Calculations on Mo3VS8 [Pmm2, #25] ((010) biaxial strain, ε_∥ = +1%, ε_⊥ = 0) with DFT-r2SCAN yield an average DOS within approximately ±0.4 eV of the Fermi level of 0.227 states/eV per atom.
With DFT (LDA), we obtain for Mo2SeTe3 [Pm] (+2% biaxial strain in the (001) plane, other dimensions held) an average DOS within approximately ±0.4 eV of the Fermi level of 0.376 states/eV per atom, a total energy per atom referenced to zero strain of 11.16 meV/atom and a ⟨σ_∥⟩ (tension positive) of 3.623 GPa.
Calculations on Si2GeSb4 [P21/m, #11] with DFT-PBE yield an average DOS within approximately ±0.4 eV of the Fermi level of 0.353 states/eV per atom.
Calculations on NbCo4Ni3Si4 [Pm] with DFT-r2SCAN yield an average DOS within approximately ±0.4 eV of the Fermi level of 0.733 states/eV per atom.
With DFT-PBE, we obtain for Zr4Co7Ge6 [Im-3m, #229] an average DOS within approximately ±0.4 eV of the Fermi level of 0.546 states/eV per atom.
With SCAN, we obtain for CoNi3Si2 [Pmc21, #26] (shear strain of +4.5% between the [100] and [010] directions) an average DOS within approximately ±0.4 eV of the Fermi level of 0.489 states/eV per atom.
Calculations on YLuRu6C4 [P6/mmm, #191] ((0001) biaxial strain, ε_∥ = +2.25%, ε_⊥ = 0) with DFT-PBEsol yield an average DOS within approximately ±0.4 eV of the Fermi level of 0.481 states/eV per atom, a total energy per atom referenced to zero strain of 21.73 meV/atom and a ⟨σ_∥⟩ (tension positive) of 12.71 GPa.
Calculations on NbW2Mo [C2/m, #12] (C2/m atomic arrangement with 44% mixed pairs) with DFT-PBE yield an average DOS within approximately ±0.4 eV of the Fermi level of 0.446 states/eV per atom.
With DFT (LDA), we obtain for Ni8Ge3Si [P-6m2, #187] an average DOS within approximately ±0.4 eV of the Fermi level of 0.547 states/eV per atom.
Calculations on HfMoCo2Si2 [Pmc21, #26] ((001) in-plane biaxial strain of +1.5%) with DFT-PBE yield an average DOS within approximately ±0.4 eV of the Fermi level of 0.613 states/eV per atom, a total energy per atom referenced to zero strain of 6.789 meV/atom and a ⟨σ_∥⟩ (tension positive) of 5.281 GPa.
With DFT-PBEsol, we obtain for Ti6AlSiC4 [P-6m2] (+3% biaxial strain in the (0001) plane) (remark: doubtful: the average over energy may be far from the value at the Fermi level itself, and can even change the other way) an average DOS within approximately ±0.4 eV of the Fermi level of 0.317 states/eV per atom.
Calculations on VTaNbC3 [Cm] with AM05 yield an average DOS within approximately ±0.4 eV of the Fermi level of 0.429 states/eV per atom.
With DFT-PBE, we obtain for Co3Ni2Si10 [Immm, #71] (shear strain of +1.2% between the [001] and [100] directions) (remark: doubtful: the average over energy may be far from the value at the Fermi level itself, and can even change the other way) an average DOS within approximately ±0.4 eV of the Fermi level of 0.223 states/eV per atom.
Calculations on Fe2PtNi9 [P4/mmm, #123] (uniaxial strain ε = +1% along [100]) with DFT (LDA) yield an average DOS within approximately ±0.4 eV of the Fermi level of 1.139 states/eV per atom, a spin polarization P close to the Fermi level of -50.74 % and a maximum spin magnetic moment on a single atom of 2.777 Bohr magnetons.
Calculations on CaZrRh2In10 [Pmmm] (-3.6% uniaxial strain along [001]) with WC yield an average DOS within approximately ±0.4 eV of the Fermi level of 0.414 states/eV per atom.
Calculations on Cu3S4 [Fd-3m, #227] with DFT (LDA) yield an average DOS within approximately ±0.4 eV of the Fermi level of 0.789 states/eV per atom.
With DFT-r2SCAN, we obtain for HfWTi2O8 [Pm] (-3% uniaxial strain along [100]) an average DOS within approximately ±0.4 eV of the Fermi level of 0.475 states/eV per atom, a total energy per atom referenced to zero strain of 4.467 meV/atom and a uniaxial stress (tension positive) of -3.967 GPa.
Calculations on CoPtPdMn [Pmmm, #47] (uniaxial strain ε = -1.6% along [010]) with DFT (LDA) yield an average DOS within approximately ±0.4 eV of the Fermi level of 1.222 states/eV per atom and a maximum spin magnetic moment on a single atom of 3.343 Bohr magnetons.
Calculations on Hf3Ti2Ga3 [P63/mcm, #193] with DFT-r2SCAN (remark: doubtful: the average over energy may be far from the value at the Fermi level itself, and can even change the other way) yield an average DOS within approximately ±0.4 eV of the Fermi level of 0.780 states/eV per atom.
With DFT-PBEsol, we obtain for AgCu2Al [P3m1, #156] an average DOS within approximately ±0.4 eV of the Fermi level of 0.261 states/eV per atom.
With DFT (LDA), we obtain for HfNb2C3 [C2/m, #12] an average DOS within approximately ±0.4 eV of the Fermi level of 0.320 states/eV per atom.
With DFT-PBEsol, we obtain for Be2NiAgAl2 [Pm, #6] (pressurized to 12 GPa) an average DOS within approximately ±0.4 eV of the Fermi level of 0.290 states/eV per atom.
With TPSS, we obtain for Be2Mn [P63/mmc, #194] ((0001) in-plane biaxial strain of -0.8%) an average DOS within approximately ±0.4 eV of the Fermi level of 0.638 states/eV per atom.
With AM05, we obtain for Ti7NbC4 [R3m, #160] ((10-10) in-plane biaxial strain of +2.4%) an average DOS within approximately ±0.4 eV of the Fermi level of 0.578 states/eV per atom.
With DFT-PBE, we obtain for Sc2TaNbN4 [P3m1] (+1.2% biaxial strain in the (11-20) plane) an average DOS within approximately ±0.4 eV of the Fermi level of 0.132 states/eV per atom, a total energy per atom referenced to zero strain of 5.239 meV/atom and a ⟨σ_∥⟩ (tension positive) of 6.454 GPa.
Calculations on In6NP3Sb2 [P3m1, #156] (uniaxial strain ε = -2.4% along [1-100]) with DFT (LDA) (remark: doubtful: the k-mesh, or the interpolation on it, may be too coarse) yield an average DOS within approximately ±0.4 eV of the Fermi level of 0.101 states/eV per atom.
Calculations on CoZn5O6 [P3m1, #156] with DFT-PBE (remark: doubtful) yield an average DOS within approximately ±0.4 eV of the Fermi level of 0.107 states/eV per atom and a spin polarization P close to the Fermi level of -79.00 %.
Calculations on W3ReS8 [P-6m2, #187] with r2SCAN+rVV10 yield an average DOS within approximately ±0.4 eV of the Fermi level of 0.236 states/eV per atom.
Calculations on WGeSi [C2/m, #12] ((010) in-plane biaxial strain of +1.2%) with DFT-PBEsol yield an average DOS within approximately ±0.4 eV of the Fermi level of 0.215 states/eV per atom, a total energy per atom referenced to zero strain of 5.733 meV/atom and a ⟨σ_∥⟩ (tension positive) of 5.247 GPa.
With MS2, we obtain for MnTe [Cmcm, #63] an average DOS within approximately ±0.4 eV of the Fermi level of 0.337 states/eV per atom and a maximum spin magnetic moment on a single atom of 3.862 Bohr magnetons. Measurements on MnTe (P63/mmc) find an ordered moment of 4.62 μB (for Mn, at 2 K, by neutron diffraction, on a single crystal).
Calculations on WMoTe4 [P21/m] (+1.6% biaxial strain in the (001) plane) with LDA+SOC yield an average DOS within approximately ±0.4 eV of the Fermi level of 0.357 states/eV per atom.
Calculations on TiV3O8 [P2/m, #10] (pressurized to 5 GPa) with vdW-DF-C09 yield an average DOS within approximately ±0.4 eV of the Fermi level of 0.468 states/eV per atom, a spin polarization P close to the Fermi level of 80.35 % and a maximum spin magnetic moment on a single atom of 1.145 Bohr magnetons.